formula & space group & system & lab value & theory & calculated direct gap E$_{g}$,dir [eV] \\
\hline
CdZnSe2 & P3m1 & - & CdZnSe2 (alloy, F-43m): band gap 2.1 eV (experimental value quoted from Adachi's 2009 compilation) & PBE0 & 2.445 \\
Li$_{8}$ZrO$_{6}$ & R-3, no. 148 & at 9 GPa & - & PBE & 5.421 \\